Simulation summary

1. SnNiAu2 in No. 225: MACE-MPA-0 (machine-learned potential) frequency of the lowest Γ-point optical mode (negative values denote imaginary frequencies) 73.36 1/cm
2. Ca2KRbF6 in No. 225: DFT (PBE) polycrystalline shear modulus in the Voigt-Reuss-Hill approximation 25.85 GPa, Young's modulus (Voigt–Reuss–Hill average) 65.71 GPa, C11 103.0 GPa, C12 20.24 GPa, C44 18.68 GPa
3. InScYN3 in No. 156, (11-20) biaxial strain, ε = -2.4%: MACE-MPA-0 (machine-learned potential) mean atomic volume 12.7 Å³ per atom
4. bcc As: PBE+D3(BJ) mean atomic volume 18.2 Å³ per atom [expt.: As (R-3m): volume 21.30 Å³/atom (4 K, diffraction)]